MACE-MPA-0 (machine-learned potential) predicts that orthorhombic NbW<sub>2</sub>CrC<sub>4</sub> (space group Pmm2, #25) has an enthalpy of formation of -0.05 eV atom⁻¹. LAK gives monoclinic Ni<sub>2</sub>CoMn (space group C2/m, #12) a magnetization M of 1.61 μ_B/atom. PBE gives frankdicksonite (BaF<sub>2</sub>) a lowest optical-branch frequency at the BZ center (negative for an imaginary mode) of 163.8 cm⁻¹, an ε<sub>∞</sub> (isotropic average) of 2.340, a long-wavelength index of refraction (isotropic average) of 1.530 and a double refraction (n<sub>e</sub> − n<sub>o</sub>) of 0.000. In the lab, BaF2 (Fm-3m) shows an electronic permittivity of 2.15 and a refractive index of 1.4 (approximate). PBEsol predicts that orthorhombic Ga<sub>2</sub>AlPAs<sub>2</sub> (space group Imm2, #44) has an atomic volume of 21.9 Å3/atom. PBE predicts that KSbSe2 (space group P2/c) (-4.5% biaxial strain in the (100) plane) has an atomic volume of 32.7 Å3/atom. Experimentally, unstrained KSbSe2 (P-1) has a volume of 30.48 Å³/atom (diffraction). PBE predicts that orthorhombic Pb<sub>4</sub>InCo<sub>4</sub> (space group Fmmm, #69) has an enthalpy of formation of 0.28 eV atom⁻¹. PBE predicts that cubic Cd<sub>2</sub>AgMg (space group Fm-3m, #225) has a density of 7.343 g/cc, a mean nearest-neighbour (NN) spacing of 2.971 Å, a unit-cell edge length a of 6.861 Å and a ⟨d<sub>NN</sub>⟩ (Mg site, 8-fold coordination) of 2.971 Å. PBEsol gives orthorhombic PtSi (uniaxially strained by +1% along [001]) a calculated bandgap energy of 0.00 eV. Measurements on unstrained PtSi (B31, Pnma) find a band gap of 0 eV (a metal, no gap). PBEsol predicts that monoclinic Y<sub>2</sub>La<sub>4</sub>O<sub>9</sub> (space group C2/m, #12) (biaxial ε<sub>∥</sub> = -0.75%, (100) plane) has a calculated minimum direct band gap of 3.884 eV. PBE gives chalcopyrite ZnGeAs<sub>2</sub> (remark: without LO-TO splitting) a highest-frequency Γ mode without LO–TO splitting of 256 cm⁻¹. Measurements on it find a highest zone-centre phonon of 276 cm⁻¹ (room-temperature micro-Raman). MACE-MPA-0 (machine-learned potential) gives CuPt-ordered GaInAs<sub>2</sub> (space group R3m, #160) a lowest optical-branch frequency at the BZ center (negative for an imaginary mode) of 48.73 cm⁻¹. SevenNet-0 (machine-learned potential) gives orthorhombic MoWN<sub>2</sub> (space group Pmm2, #25) (remark: without LO-TO splitting) a highest-frequency Γ mode without LO–TO splitting of 508 cm⁻¹.